W2MoS6 (tungsten molybdenum sulfide) [Cm], 2D sheet, 1 layer by r2SCAN+D3(BJ) => cleavage energy Ecl 0.45 J/m²
LuAu2In [Fm-3m] by DFT (r2SCAN) => a-axis length 6.870 Å; vs measured: a = 6.822 Å
YOI, O-site Cl in a sheet, 1 in 8 by DFT (PBEsol) => a-axis length 3.954 Å, thickness d from the bottommost to the topmost atom 6.030 Å, mean dopant-site bond length (CN = 4) 2.519 Å, change in the in-plane area per atom 3.171 %
ordered Hf0.5Zr0.5N [P-6m2], (11-20) facet, 9.4 Å film by DFT (LDA) (remark: doubtful: it includes the strain energy of another functional's geometry) => γ_surf 3.17 J/m²
Gd2O2Se [P-3m1] by DFT (PBE) => volume per atom 18.3 Å^3/atom; vs measured: volume = 17.81 Å³/atom (diffraction)
Pt-Co-Ni-Al compound PtCo2NiAl4 [P4/mmm] by SevenNet-l3i5 (machine-learned potential) => elastic constant C44 70.94 GPa, highest zone-center phonon frequency of the computed cell 377.1 cm⁻¹, ΔH_mix relative to PtNi3Al4 (P4/mmm) and PtCo3Al4 (P4/mmm) -8.056 meV/atom
WGeSi [I4mm], neutral Si-on-Ge antisite, 27-atom cell by DFT (r2SCAN) => density of states within about 0.4 eV of the Fermi energy 0.160 states/eV per atom
Sn3Ge4SeTe6 [Cm], Ge-site Ga (site 1 of 4), 1 in 12 by rev-vdW-DF2 (remark: doubtful: it includes the strain energy of another functional's geometry) => ΔE_sub 0.04 eV
FeNiB2 (iron nickel boride) [Pmn21], (100) facet, 6.1 Å film by DFT (LDA) (remark: doubtful: it includes the strain energy of another functional's geometry) => γ_surf 3.73 J/m²
Sn3SiO8 [R-3] by DFT (PBEsol) => theoretical bandgap 0.86 eV
orthorhombic PbF2, (001) facet, 15.3 Å film by MACE-MPA-0 (machine-learned potential) => γ_surf 0.19 J/m²
Ga3PO7 [R3m], neutral Ga monovacancy, 33-atom cell, from the pure elements by DFT (LDA) => formation enthalpy 10.87 eV
ordered Sc0.5In0.5N [R-3m], (10-10) facet, 4.7 Å film by DFT (PBEsol) => γ_surf 2.47 J/m²
Ti3Al5 [Pmmm], neutral Ti vacancy (next to 10 Al and 2 Ti), 32-atom cell by DFT (PBE) => density of states within about 0.4 eV of the Fermi energy 0.623 states/eV per atom
SnPbCs2ICl5 [Pmmm] by DFT (PBE) => effective mass of electrons 0.25 m_0
ordered Mg0.75Zn0.25O [I4/mmm], (100) facet, 8.5 Å film by DFT (LDA) => E_vac − E_CBM 2.58 eV